Relaxed structures from a DFT study of Fe on Mg's site in MgO (Fm-3m)

They can include metastable forms and reference structures, such as a clean host or a free molecule. Learned potentials proposed many of the starting structures, and made any amorphous part.

A periodic cell (FeMg38O39, charge +4), relaxed in HSE06:
78
Lattice="-6.306 4.204 6.306 -6.306 -6.306 4.204 6.306 4.204 6.306" pbc="T T T"
O -0.001 -0.002 1.911
O -2.093 -2.097 2.09
Mg -2.113 -0.002 2.111
Mg -4.196 -4.187 4.2
O -4.22 -2.11 4.202
Mg -2.106 -2.104 4.194
Mg -4.197 0.005 4.197
O -2.084 -0.004 4.19
O -4.211 2.109 4.206
Mg -2.107 2.097 4.194
O 0 2.078 4.191
Mg 2.107 2.099 4.2
Mg 0.001 -0.002 4.255
Mg -6.306 -4.196 6.309
O -4.212 -4.219 6.298
O -6.307 -2.128 6.285
Mg -4.197 -2.111 6.303
O -2.085 -2.103 6.311
Mg -6.305 -0.057 6.304
O -4.221 0.005 6.298
Mg -2.108 -0.003 6.306
O 0.001 -0.016 6.327
Mg -4.195 2.083 6.302
O -2.113 2.118 6.299
Mg 0 2.095 6.31
O 2.115 2.118 6.304
O -6.305 2.267 6.301
Mg -2.049 4.2 6.301
O 4.4 4.202 6.303
O -8.418 -2.105 8.42
Mg -6.307 -2.111 8.398
O -4.194 -2.108 8.421
Mg -2.111 -2.1 8.392
Mg -8.411 0.001 8.404
O -6.304 0.002 8.383
Mg -4.197 -0.002 8.402
O -2.093 -0.006 8.408
Mg 0 0.016 8.399
Mg -6.303 2.086 8.407
O -4.207 2.106 8.394
Mg -2.105 2.1 8.403
O 0.001 2.097 8.424
Mg 2.108 2.1 8.405
Mg -4.19 4.197 8.417
O -2.111 4.206 8.388
Mg 0.002 4.21 8.41
O 2.113 4.204 8.386
O -10.703 -2.1 10.503
O -6.306 -2.104 10.506
Mg -4.256 -2.102 10.506
O 0.004 -0.172 10.507
O -8.42 -0.021 10.508
Mg -6.303 0.004 10.498
O -4.19 -0.019 10.502
Mg -2.109 0.013 10.503
O -6.304 2.114 10.48
Mg -4.197 2.098 10.498
O -2.082 2.093 10.505
Mg 0.002 2.155 10.503
O -4.221 4.201 10.499
Mg -2.107 4.21 10.505
O 0 4.226 10.523
O -2.096 6.315 10.516
Mg 0.002 6.294 10.499
Mg -8.412 0.001 12.612
O -6.306 0.02 12.616
Mg -4.199 -0.002 12.609
O -2.095 -0.009 12.597
Mg -6.305 2.1 12.553
O -4.22 2.101 12.614
Mg -2.108 2.093 12.608
Mg -4.197 4.204 12.616
O -2.084 4.208 12.608
Mg -2.109 6.287 12.608
Fe 0.002 8.404 12.608
Mg -4.188 2.101 14.693
O -4.21 4.195 14.719
O -6.302 2.098 14.897

A periodic cell (FeMg38O39, charge +4, net moment 4 μB), relaxed in HSE06:
78
Lattice="-6.306 4.204 6.306 -6.306 -6.306 4.204 6.306 4.204 6.306" pbc="T T T"
O 0.001 -0.001 1.871
O -2.093 -2.092 2.085
Mg -2.134 0 2.126
Mg -4.171 -4.174 4.203
O -4.226 -2.114 4.198
Mg -2.107 -2.1 4.196
Mg -4.2 0.006 4.204
O -2.083 -0.002 4.188
O -4.214 2.113 4.212
Mg -2.101 2.098 4.199
O 0.001 2.075 4.189
Mg 2.105 2.1 4.196
Mg 0.003 0.003 4.284
Mg -6.303 -4.179 6.329
O -4.213 -4.22 6.288
O -6.306 -2.136 6.278
Mg -4.198 -2.111 6.301
O -2.083 -2.104 6.31
Mg -6.303 -0.092 6.307
O -4.226 0.007 6.3
Mg -2.109 -0.004 6.311
O 0.002 -0.022 6.332
Mg -4.168 2.066 6.305
O -2.111 2.119 6.303
Mg -0.001 2.098 6.308
O 2.115 2.12 6.306
O -6.305 2.326 6.303
Mg -2.015 4.2 6.305
O 4.43 4.202 6.302
O -8.416 -2.107 8.422
Mg -6.301 -2.11 8.399
O -4.194 -2.108 8.422
Mg -2.138 -2.102 8.372
Mg -8.403 -0.003 8.402
O -6.305 0.005 8.378
Mg -4.2 -0.002 8.402
O -2.09 -0.014 8.416
Mg -0.003 0.031 8.38
Mg -6.301 2.067 8.427
O -4.214 2.112 8.391
Mg -2.104 2.1 8.405
O 0.001 2.094 8.429
Mg 2.099 2.101 8.405
Mg -4.165 4.2 8.435
O -2.109 4.207 8.385
Mg -0.002 4.209 8.408
O 2.113 4.205 8.385
O -10.734 -2.104 10.505
O -6.305 -2.104 10.505
Mg -4.289 -2.102 10.502
O 0.001 -0.228 10.504
O -8.419 -0.021 10.501
Mg -6.303 0.001 10.499
O -4.192 -0.021 10.504
Mg -2.136 0.032 10.502
O -6.306 2.12 10.475
Mg -4.195 2.102 10.496
O -2.078 2.091 10.507
Mg -0.001 2.19 10.5
O -4.221 4.203 10.497
Mg -2.106 4.209 10.505
O 0.001 4.234 10.529
O -2.091 6.317 10.519
Mg -0.001 6.278 10.478
Mg -6.307 2.095 12.524
Mg -8.409 -0.001 12.611
O -6.305 0.024 12.618
Mg -4.203 -0.001 12.608
O -2.09 -0.015 12.595
O -4.222 2.1 12.619
Mg -2.104 2.092 12.603
Mg -4.197 4.199 12.612
O -2.078 4.212 12.608
Mg -2.132 6.272 12.604
Mg -4.17 2.099 14.681
O -4.211 4.191 14.723
O -6.305 2.099 14.935
Fe -6.305 2.1 16.812

A periodic cell (FeMg38O39, charge +2, net moment 2 μB), relaxed in HSE06:
78
Lattice="-6.306 4.204 6.306 -6.306 -6.306 4.204 6.306 4.204 6.306" pbc="T T T"
O 0.002 -0.001 1.937
O -2.095 -2.096 2.09
Mg -2.114 -0.002 2.125
Mg -4.191 -4.178 4.198
O -4.218 -2.11 4.2
Mg -2.104 -2.104 4.196
Mg -4.199 0.003 4.199
O -2.085 -0.002 4.192
O -4.21 2.108 4.208
Mg -2.104 2.101 4.201
O 0.002 2.082 4.195
Mg 2.107 2.101 4.2
Mg 0.001 0.001 4.255
Mg -6.305 -4.195 6.318
O -4.21 -4.214 6.292
O -6.305 -2.126 6.288
Mg -4.199 -2.109 6.302
O -2.085 -2.103 6.308
Mg -6.306 -0.056 6.306
O -4.22 0.004 6.301
Mg -2.106 -0.001 6.305
O 0 -0.015 6.325
Mg -4.189 2.073 6.303
O -2.115 2.12 6.304
Mg 0.002 2.095 6.307
O 2.119 2.12 6.303
O -6.304 2.261 6.301
Mg 2.034 4.202 6.302
O -8.423 -2.107 8.423
Mg -6.306 -2.11 8.399
O -4.189 -2.107 8.425
Mg -2.115 -2.104 8.376
Mg -8.409 -0.004 8.405
O -6.303 0.003 8.385
Mg -4.198 -0.004 8.405
O -2.092 -0.01 8.411
Mg 0.003 0.014 8.394
Mg -6.306 2.084 8.413
O -4.212 2.108 8.397
Mg -2.106 2.102 8.403
O -0.001 2.095 8.422
Mg 2.105 2.102 8.402
Mg -4.189 4.203 8.431
O -2.115 4.205 8.383
Mg 0.002 4.208 8.409
O 2.119 4.205 8.384
O -10.735 -2.104 10.506
Mg -8.337 -2.104 10.505
O -6.305 -2.104 10.506
O -1.874 -2.104 10.505
O 0 -0.163 10.506
O -8.423 -0.022 10.504
Mg -6.306 0.003 10.5
O -4.189 -0.022 10.503
Mg -2.115 0.026 10.505
O -6.304 2.113 10.482
Mg -4.197 2.1 10.502
O -2.084 2.094 10.506
Mg 0.002 2.154 10.501
O -4.219 4.202 10.499
Mg -2.106 4.207 10.505
O 0.001 4.224 10.52
O -2.093 6.312 10.515
Mg 0.001 6.294 10.489
Mg -8.411 -0.003 12.608
O -6.305 0.016 12.612
Mg -4.2 -0.003 12.606
O -2.094 -0.01 12.599
Mg -6.305 2.097 12.553
O -4.219 2.1 12.615
Mg -2.105 2.095 12.608
Mg -4.2 4.202 12.611
O -2.086 4.209 12.607
Mg -2.113 6.277 12.609
Fe 0.001 8.406 12.608
Mg -4.19 2.1 14.682
O -4.209 4.194 14.716
O -6.306 2.1 14.87

A periodic cell (FeMg38O39, charge +3, net moment 3 μB), relaxed in DD-RSH-CAM:
78
Lattice="-6.306 4.204 6.306 -6.306 -6.306 4.204 6.306 4.204 6.306" pbc="T T T"
O 0.002 0.001 1.91
O -2.093 -2.09 2.087
Mg -2.148 0.002 2.141
Mg -4.157 -4.163 4.196
O -4.223 -2.109 4.2
Mg -2.106 -2.098 4.19
Mg -4.197 0.008 4.206
O -2.081 -0.002 4.194
O -4.213 2.112 4.214
Mg -2.1 2.099 4.201
O 0.002 2.077 4.193
Mg 2.104 2.099 4.202
Mg 0 0.011 4.305
Mg -6.305 -4.169 6.342
O -4.214 -4.218 6.287
O -6.304 -2.132 6.275
Mg -4.196 -2.114 6.296
O -2.079 -2.104 6.307
Mg -6.306 -0.107 6.315
O -4.226 0.003 6.301
Mg -2.109 -0.008 6.311
O 0 -0.028 6.33
Mg -4.155 2.057 6.305
O -2.105 2.117 6.306
Mg 0.002 2.096 6.308
O 2.108 2.117 6.307
O -6.305 2.287 6.305
O -4.389 4.202 6.302
Mg 1.999 4.202 6.302
O -8.413 -2.109 8.42
Mg -6.306 -2.111 8.4
O -4.2 -2.109 8.421
Mg -2.149 -2.107 8.36
Mg -8.404 -0.004 8.403
O -6.302 0.004 8.38
Mg -4.2 -0.004 8.403
O -2.088 -0.016 8.414
Mg 0.003 0.038 8.367
Mg -6.307 2.06 8.441
O -4.215 2.115 8.393
Mg -2.103 2.102 8.404
O -0.001 2.094 8.427
Mg 2.101 2.102 8.405
Mg -4.155 4.205 8.447
O -2.104 4.207 8.386
Mg 0.002 4.209 8.408
O 2.108 4.207 8.387
Mg -8.303 -2.104 10.505
O -6.305 -2.104 10.506
O -1.915 -2.104 10.506
O 0 -0.189 10.502
O -8.412 -0.019 10.5
Mg -6.306 0.002 10.499
O -4.2 -0.019 10.501
Mg -2.149 0.041 10.502
O -6.303 2.126 10.477
Mg -4.195 2.106 10.496
O -2.078 2.095 10.506
Mg 0.002 2.205 10.492
O -4.225 4.202 10.5
Mg -2.108 4.212 10.512
O 0 4.231 10.532
O -2.09 6.316 10.52
Mg 0.002 6.268 10.465
Mg -6.304 2.087 12.502
Mg -8.407 -0.001 12.606
O -6.305 0.021 12.614
Mg -4.203 -0.001 12.606
O -2.091 -0.013 12.593
O -4.223 2.1 12.613
Mg -2.106 2.09 12.601
Mg -4.198 4.196 12.617
O -2.081 4.208 12.607
Mg -2.148 6.261 12.611
Mg -4.157 2.097 14.666
O -4.21 4.188 14.72
O -6.306 2.097 14.897
Fe -6.305 2.1 16.811

A periodic cell (FeMg38O39, charge +2, net moment 4 μB), relaxed in DD-RSH-CAM:
78
Lattice="-6.306 4.204 6.306 -6.306 -6.306 4.204 6.306 4.204 6.306" pbc="T T T"
O 0.001 0.001 1.911
O -2.096 -2.092 2.086
Mg -2.159 -0.001 2.105
Mg -4.147 -4.197 4.199
O -4.221 -2.114 4.202
Mg -2.107 -2.098 4.188
Mg -4.199 0.008 4.205
O -2.082 -0.005 4.188
O -4.207 2.111 4.212
Mg -2.093 2.094 4.194
O 0.001 2.071 4.184
Mg 2.095 2.095 4.195
Mg 0.001 0.005 4.282
Mg -6.305 -4.177 6.327
O -4.207 -4.217 6.29
O -6.305 -2.128 6.276
Mg -4.199 -2.114 6.296
O -2.082 -2.101 6.313
Mg -6.304 -0.078 6.307
O -4.219 0.009 6.298
Mg -2.105 -0.007 6.314
O 0.002 -0.029 6.327
Mg -4.147 2.092 6.303
O -2.089 2.097 6.304
Mg 0.001 2.105 6.307
O 2.091 2.097 6.304
O -6.305 2.276 6.304
O -8.395 -2.106 8.401
Mg -6.304 -2.108 8.407
O -4.214 -2.106 8.4
Mg -2.158 -2.105 8.396
Mg -8.401 0.002 8.399
O -6.306 0.014 8.374
Mg -4.211 0.002 8.399
O -2.099 -0.014 8.415
Mg 0 0.026 8.378
Mg -6.304 2.072 8.429
O -4.205 2.112 8.392
Mg -2.092 2.096 8.408
O 0.003 2.085 8.433
Mg 2.097 2.096 8.408
Mg -4.145 4.204 8.411
O -2.09 4.205 8.407
Mg 0.001 4.206 8.4
O 2.091 4.205 8.406
O -10.539 -2.104 10.505
Mg -8.37 -2.104 10.506
O -6.305 -2.104 10.506
Mg -4.24 -2.104 10.505
O -2.071 -2.104 10.506
O 0.001 -0.178 10.503
O -8.394 0.001 10.503
Mg -6.304 -0.007 10.5
O -4.214 0.001 10.503
Mg -2.156 0.007 10.505
O -6.306 2.128 10.48
Mg -4.199 2.106 10.494
O -2.085 2.089 10.509
Mg 0 2.176 10.5
O -4.221 4.199 10.494
Mg -2.104 4.212 10.511
O 0.002 4.227 10.531
O -2.097 6.315 10.518
Mg 0.001 6.275 10.481
Mg -6.305 2.094 12.525
Mg -8.399 0.004 12.613
O -6.305 0.028 12.623
Mg -4.211 0.004 12.613
O -2.097 -0.013 12.596
O -4.222 2.103 12.619
Mg -2.105 2.09 12.602
Mg -4.198 4.197 12.62
O -2.083 4.213 12.605
Mg -2.157 6.295 12.608
Mg -4.145 2.099 14.702
O -4.208 4.19 14.721
O -6.305 2.098 14.896
Fe -6.305 2.1 16.812

A periodic cell (FeMg38O39, charge +1, net moment 5 μB), relaxed in DD-RSH-CAM:
78
Lattice="-6.306 4.204 6.306 -6.306 -6.306 4.204 6.306 4.204 6.306" pbc="T T T"
O 0.001 -0.002 2.036
O -2.099 -2.1 2.095
Mg -2.121 -0.001 2.117
Mg -4.183 -4.187 4.199
O -4.208 -2.108 4.2
Mg -2.1 -2.103 4.2
Mg -4.203 -0.003 4.2
O -2.096 -0.002 4.196
Mg 0.001 -0.001 4.221
O -4.206 2.103 4.204
Mg -2.1 2.1 4.2
O 0.001 2.092 4.196
Mg 2.102 2.1 4.2
Mg -6.305 -4.188 6.321
O -4.206 -4.208 6.298
O -6.305 -2.113 6.296
Mg -4.203 -2.103 6.301
O -2.095 -2.104 6.305
Mg -6.305 -0.023 6.303
O -4.209 0.002 6.301
Mg -2.101 -0.003 6.301
O 0.001 -0.008 6.311
Mg -4.182 2.081 6.302
O -2.104 2.106 6.303
Mg 0.001 2.102 6.301
O 2.107 2.106 6.303
O -6.305 2.162 6.301
O -8.411 -2.105 8.409
Mg -6.305 -2.103 8.406
O -4.2 -2.105 8.409
Mg -2.122 -2.105 8.384
Mg -8.405 -0.003 8.403
O -6.304 0.002 8.395
Mg -4.203 -0.003 8.403
O -2.097 -0.006 8.406
Mg 0.002 0.018 8.386
Mg -6.306 2.08 8.421
O -4.207 2.104 8.401
Mg -2.1 2.101 8.404
O 0 2.096 8.412
Mg 2.101 2.101 8.404
Mg -4.182 4.203 8.423
O -2.104 4.203 8.398
Mg 0.001 4.202 8.402
O 2.107 4.203 8.398
O -10.571 -2.104 10.506
Mg -8.386 -2.104 10.506
O -6.305 -2.104 10.506
Mg -4.224 -2.104 10.506
O -2.039 -2.104 10.506
O 0.001 -0.064 10.506
O -8.411 -0.007 10.504
Mg -6.305 -0.004 10.506
O -4.2 -0.007 10.504
Mg -2.122 0.017 10.505
O -6.304 2.106 10.496
Mg -4.202 2.101 10.507
O -2.095 2.096 10.506
Mg 0.002 2.122 10.505
O -4.209 4.202 10.502
Mg -2.101 4.201 10.506
O 0.001 4.212 10.511
O -2.098 6.307 10.51
Mg 0.001 6.287 10.486
Mg -8.406 -0.002 12.607
O -6.305 0.006 12.611
Mg -4.204 -0.002 12.607
O -2.098 -0.004 12.604
Mg -6.305 2.099 12.586
O -4.209 2.1 12.611
Mg -2.101 2.101 12.607
Mg -4.203 4.201 12.607
O -2.096 4.206 12.607
Mg -2.121 6.285 12.608
Mg -4.183 2.099 14.69
O -4.205 4.198 14.712
O -6.305 2.101 14.771
Fe -6.305 2.1 16.812

A periodic cell (FeMg38O39, net moment 4 μB), relaxed in DD-RSH-CAM:
78
Lattice="-6.306 4.204 6.306 -6.306 -6.306 4.204 6.306 4.204 6.306" pbc="T T T"
O -2.098 -2.102 2.096
Mg -2.115 -0.001 2.098
O 0.001 -0.002 2.1
Mg -4.201 -4.205 4.198
O -4.198 -2.098 4.198
Mg -2.102 -2.102 4.199
Mg -4.201 -0.002 4.203
O -2.099 0 4.198
Mg 0.002 -0.002 4.205
O -4.203 2.101 4.202
Mg -2.099 2.1 4.199
O 0.001 2.099 4.197
Mg 2.101 2.1 4.2
Mg -6.306 -4.193 6.3
O -4.203 -4.207 6.299
O -6.305 -2.1 6.304
Mg -4.201 -2.104 6.298
O -2.099 -2.106 6.303
Mg -6.305 -0.013 6.304
O -4.196 -0.007 6.303
Mg -2.101 -0.004 6.302
O 0.001 -0.003 6.304
O -6.305 2.045 6.303
Mg -4.202 2.1 6.303
O -2.094 2.094 6.301
Mg 0.001 2.099 6.301
O 2.097 2.094 6.301
O -4.149 4.202 6.302
O -8.401 -2.106 8.399
Mg -6.304 -2.103 8.403
O -4.207 -2.106 8.399
Mg -2.114 -2.105 8.403
Mg -8.407 -0.003 8.404
O -6.306 -0.005 8.409
Mg -4.205 -0.003 8.404
O -2.1 -0.004 8.405
Mg 0 0.011 8.403
Mg -6.304 2.088 8.404
O -4.204 2.103 8.402
Mg -2.099 2.101 8.403
O 0.002 2.103 8.398
Mg 2.103 2.102 8.403
Mg -4.19 4.203 8.404
O -2.096 4.204 8.409
Mg 0.001 4.201 8.404
O 2.097 4.204 8.409
Mg -8.397 -2.104 10.506
O -6.305 -2.104 10.506
Mg -4.214 -2.104 10.506
O -2.156 -2.104 10.505
O -8.399 0.005 10.506
Mg -6.304 0 10.507
O -4.208 0.004 10.506
Mg -2.1 -0.001 10.504
O 0.002 0.054 10.504
O -6.307 2.101 10.503
Mg -4.205 2.102 10.505
O -2.109 2.106 10.504
Mg -0.001 2.111 10.503
O -4.204 4.204 10.504
Mg -2.102 4.202 10.509
O 0.002 4.198 10.503
O -2.101 6.305 10.508
Mg 0.001 6.291 10.507
Mg -8.405 -0.002 12.607
O -6.306 -0.001 12.61
Mg -4.206 -0.001 12.608
O -2.102 -0.003 12.605
Mg -6.304 2.1 12.602
O -4.204 2.098 12.609
Mg -2.102 2.1 12.604
Mg -4.203 4.2 12.608
O -2.107 4.197 12.609
Mg -2.101 6.304 12.609
O -6.304 2.1 14.707
Mg -4.189 2.099 14.709
O -4.206 4.2 14.711
Fe -6.305 2.1 16.812

A periodic cell (FeMg38O39, charge -1, net moment 3 μB), relaxed in DD-RSH-CAM:
78
Lattice="-6.306 4.204 6.306 -6.306 -6.306 4.204 6.306 4.204 6.306" pbc="T T T"
O -2.097 -2.1 2.098
Mg -2.086 -0.004 2.077
O 0.001 0 2.216
Mg -4.225 -4.229 4.197
O -4.194 -2.096 4.195
Mg -2.106 -2.102 4.198
Mg -4.204 0.002 4.204
O -2.115 0.003 4.21
Mg 0 0.004 4.215
O -4.203 2.106 4.2
Mg -2.096 2.101 4.204
O 0.005 2.114 4.21
Mg 2.106 2.1 4.204
Mg -6.303 -4.222 6.279
O -4.207 -4.21 6.302
O -6.304 -2.095 6.307
Mg -4.2 -2.108 6.298
O -2.112 -2.108 6.292
Mg -6.303 -0.022 6.307
O -4.19 -0.01 6.307
Mg -2.102 -0.006 6.304
O 0.003 0.005 6.291
O -6.305 1.966 6.303
Mg -4.223 2.12 6.308
O -2.094 2.088 6.305
Mg 0 2.094 6.306
O 2.093 2.091 6.306
O -4.066 4.2 6.3
Mg -2.079 4.201 6.302
O -8.394 -2.106 8.391
Mg -6.305 -2.109 8.397
O -4.218 -2.108 8.391
Mg -2.084 -2.104 8.428
Mg -8.406 -0.003 8.403
O -6.308 -0.014 8.417
Mg -4.209 -0.007 8.404
O -2.103 -0.004 8.403
Mg -0.002 -0.024 8.428
Mg -6.302 2.122 8.379
O -4.201 2.102 8.405
Mg -2.095 2.105 8.403
O 0.004 2.112 8.39
Mg 2.102 2.101 8.404
Mg -4.22 4.203 8.379
O -2.086 4.207 8.416
Mg 0.002 4.208 8.41
O 2.09 4.204 8.416
O -6.305 -2.104 10.506
Mg -4.225 -2.103 10.505
O -2.238 -2.102 10.507
O -8.398 0.008 10.501
Mg -6.304 0.005 10.501
O -4.21 0.01 10.502
Mg -2.081 -0.021 10.499
O 0 0.133 10.505
O -6.307 2.093 10.516
Mg -4.202 2.105 10.503
O -2.113 2.108 10.5
Mg 0 2.12 10.5
O -4.192 4.206 10.515
Mg -2.104 4.206 10.509
O -0.001 4.193 10.5
O -2.097 6.308 10.505
Mg -0.001 6.32 10.529
Mg -8.41 -0.002 12.603
O -6.309 -0.015 12.597
Mg -4.207 -0.003 12.603
O -2.101 -0.007 12.607
Mg -6.304 2.094 12.592
O -4.189 2.096 12.597
Mg -2.101 2.096 12.603
Mg -4.198 4.2 12.609
O -2.109 4.194 12.612
Mg -2.079 6.328 12.61
O -6.305 2.098 14.591
Mg -4.217 2.103 14.73
O -4.207 4.198 14.709
Fe -6.305 2.1 16.812

A periodic cell (FeMg38O39, charge +4), relaxed in DD-RSH-CAM with forces of up to 0.16 eV/Å left:
78
Lattice="-6.306 4.204 6.306 -6.306 -6.306 4.204 6.306 4.204 6.306" pbc="T T T"
O 0.004 -0.002 1.909
O -2.094 -2.098 2.09
Mg -2.108 -0.003 2.108
Mg -4.192 -4.193 4.2
O -4.226 -2.115 4.201
Mg -2.107 -2.101 4.192
Mg -4.198 0.008 4.201
O -2.086 -0.003 4.19
O -4.21 2.11 4.204
Mg -2.107 2.096 4.196
O 0.001 2.077 4.191
Mg 2.11 2.1 4.197
Mg 0.002 -0.003 4.263
Mg -6.307 -4.201 6.312
O -4.212 -4.217 6.296
O -6.307 -2.134 6.28
Mg -4.199 -2.113 6.3
O -2.087 -2.104 6.31
Mg -6.306 -0.076 6.305
O -4.227 0.008 6.299
Mg -2.109 -0.003 6.309
O 0.002 -0.016 6.327
Mg -4.189 2.087 6.301
O -2.11 2.119 6.301
Mg 0.002 2.093 6.311
O 2.115 2.119 6.305
O -6.301 2.323 6.304
O -4.399 4.2 6.302
Mg -2.043 4.201 6.302
O -8.417 -2.106 8.419
Mg -6.307 -2.113 8.395
O -4.195 -2.107 8.419
Mg -2.108 -2.099 8.394
Mg -8.411 0.001 8.402
O -6.305 0.005 8.38
Mg -4.197 0 8.4
O -2.094 -0.006 8.409
Mg 0 0.009 8.395
Mg -6.302 2.091 8.412
O -4.208 2.104 8.395
Mg -2.107 2.097 8.406
O 0 2.094 8.428
Mg 2.106 2.099 8.408
Mg -4.192 4.196 8.413
O -2.11 4.205 8.389
Mg 0.001 4.212 8.412
O 2.113 4.204 8.388
O -6.306 -2.104 10.505
Mg -4.263 -2.102 10.506
O -1.903 -2.101 10.504
O -0.002 -0.229 10.503
O -8.419 -0.021 10.505
Mg -6.304 0.006 10.498
O -4.193 -0.02 10.502
Mg -2.115 0.01 10.503
O -6.304 2.115 10.48
Mg -4.194 2.099 10.497
O -2.079 2.091 10.506
Mg -0.001 2.175 10.502
O -4.218 4.202 10.498
Mg -2.107 4.212 10.507
O -0.001 4.232 10.528
O -2.094 6.314 10.515
Mg 0.003 6.299 10.495
Mg -6.304 2.1 12.546
Mg -8.413 0.001 12.611
O -6.306 0.022 12.617
Mg -4.197 -0.001 12.609
O -2.095 -0.011 12.599
O -4.218 2.102 12.615
Mg -2.108 2.09 12.605
Mg -4.196 4.202 12.617
O -2.079 4.214 12.608
Mg -2.113 6.293 12.608
Fe 0.001 8.404 12.608
Mg -4.193 2.101 14.699
O -4.209 4.197 14.719
O -6.305 2.101 14.896

A periodic cell (FeMg38O39, charge +4, net moment 2 μB), relaxed in DD-RSH-CAM:
78
Lattice="-6.306 4.204 6.306 -6.306 -6.306 4.204 6.306 4.204 6.306" pbc="T T T"
O -0.02 0.018 1.912
O -2.089 -2.07 2.082
Mg -2.182 -0.012 2.157
Mg -4.141 -4.177 4.204
O -4.236 -2.117 4.199
Mg -2.101 -2.089 4.208
Mg -4.216 0.004 4.216
O -2.076 -0.02 4.193
Mg -2.102 1.982 4.164
O -4.188 2.112 4.201
O -0.014 2.078 4.188
Mg 2.11 2.098 4.209
Mg 0.015 -0.001 4.358
Mg -6.304 -4.151 6.347
O -4.215 -4.22 6.291
O -6.322 -2.126 6.289
Mg -4.194 -2.113 6.286
O -2.089 -2.104 6.298
Mg -6.301 -0.068 6.316
O -4.214 0.003 6.304
Mg -2.117 -0.017 6.318
O -0.001 -0.011 6.337
Mg -4.149 2.069 6.297
Mg -0.015 2.114 6.309
O 2.12 2.129 6.311
O -6.302 2.243 6.304
O -2.101 2.164 6.253
Mg 1.941 4.208 6.312
Mg -2.061 4.237 6.434
Mg -2.13 -2.104 8.321
O -8.404 -2.115 8.407
Mg -6.24 -2.102 8.402
O -4.186 -2.108 8.435
O -6.323 -0.009 8.387
Mg -4.198 -0.001 8.405
O -2.092 -0.012 8.412
Mg -0.006 0.023 8.354
Mg -8.409 0.119 8.442
Mg -6.292 2.039 8.415
O -4.211 2.123 8.39
Mg -2.096 2.095 8.416
O -0.006 2.088 8.431
Mg 2.083 2.107 8.404
Mg -4.124 4.211 8.445
O -2.095 4.214 8.426
Mg 0 4.22 8.422
O 2.099 4.206 8.385
Fe -12.5 -2.152 10.426
O -10.56 -2.103 10.49
O -6.346 -2.099 10.495
O -1.97 -2.085 10.523
O -0.029 -0.226 10.527
O -8.406 -0.006 10.501
Mg -6.313 0.008 10.508
O -4.202 -0.023 10.501
Mg -2.163 0.049 10.49
O -6.303 2.137 10.475
Mg -4.223 2.11 10.484
O -2.079 2.092 10.484
Mg 0.009 2.221 10.489
O -4.228 4.206 10.5
Mg -2.105 4.22 10.503
O -0.003 4.232 10.533
O -2.092 6.317 10.537
Mg 0.002 6.271 10.465
Mg -2.111 2.063 12.471
Mg -8.4 0.02 12.623
O -6.306 0.017 12.607
Mg -4.214 -0.001 12.6
O -2.094 -0.018 12.593
Mg -6.303 2.083 12.565
O -4.192 2.096 12.61
Mg -4.195 4.189 12.63
Mg -2.126 6.235 12.607
O -2.092 4.155 12.656
Mg -4.228 2.09 14.655
O -4.196 4.182 14.728
O -6.301 2.092 14.803

A periodic cell (FeMg38O39, charge +4, net moment 4 μB), relaxed in DD-RSH-CAM with forces of up to 0.10 eV/Å left:
78
Lattice="-6.306 4.204 6.306 -6.306 -6.306 4.204 6.306 4.204 6.306" pbc="T T T"
Fe -0.094 -0.079 0.081
O -0.014 -0.024 2.004
O -2.107 -2.097 2.092
Mg -2.151 0.087 2.151
Mg -4.137 -4.145 4.194
O -4.229 -2.112 4.194
Mg -4.195 0.009 4.203
O -2.1 -0.012 4.193
Mg -0.01 0.008 4.233
O -4.213 2.12 4.21
Mg -2.102 2.11 4.214
O 0.011 2.082 4.21
Mg 2.102 2.1 4.193
Mg -2.143 -2.092 4.306
O -4.219 -4.216 6.281
O -6.307 -2.131 6.274
Mg -4.224 -2.108 6.307
O -2.074 -2.1 6.328
Mg -6.311 -0.05 6.313
O -4.217 -0.007 6.305
Mg -2.104 0.002 6.315
O 0.001 -0.026 6.31
Mg -4.161 2.022 6.281
O -2.114 2.13 6.301
Mg -0.003 2.096 6.292
O -6.31 2.198 6.32
Mg -1.949 4.201 6.306
O 0.032 4.2 6.307
Mg 2.069 4.196 6.316
O 4.287 4.18 6.323
Mg -6.297 -4.182 6.377
O 2.154 2.103 6.359
Mg -0.01 0.044 8.342
O -8.406 -2.113 8.429
Mg -6.283 -2.113 8.404
O -4.204 -2.115 8.416
Mg -2.179 -2.096 8.377
Mg -8.405 -0.087 8.394
O -6.314 0.023 8.381
Mg -4.19 -0.019 8.405
O -2.086 -0.022 8.418
Mg -6.151 2.059 8.411
O -4.179 2.125 8.38
Mg -2.102 2.107 8.395
O -0.025 2.091 8.432
Mg 1.962 2.101 8.429
O -2.113 4.217 8.369
Mg 0.001 4.229 8.398
O 2.115 4.189 8.405
Mg -4.163 4.226 8.478
O -6.356 2.115 10.424
O -10.688 -2.077 10.477
O 0.028 -0.203 10.478
O -8.41 -0.007 10.488
Mg -6.296 0.001 10.482
O -4.206 0 10.503
Mg -2.178 0.026 10.493
Mg -4.17 2.106 10.499
O -2.071 2.087 10.502
Mg -0.014 2.246 10.512
O -4.211 4.202 10.506
Mg -2.105 4.204 10.5
O 0 4.236 10.511
Mg 0.018 6.244 10.475
O -2.083 6.324 10.496
Mg -6.299 2.102 12.456
Mg -2.115 6.249 12.495
Mg -8.404 -0.001 12.612
O -6.303 0.043 12.617
Mg -4.215 0.011 12.605
O -2.085 -0.001 12.591
O -4.231 2.105 12.601
Mg -2.091 2.085 12.59
Mg -4.192 4.201 12.612
O -2.086 4.207 12.611
Mg -4.139 2.097 14.636
O -4.204 4.205 14.722
O -6.273 2.126 14.907
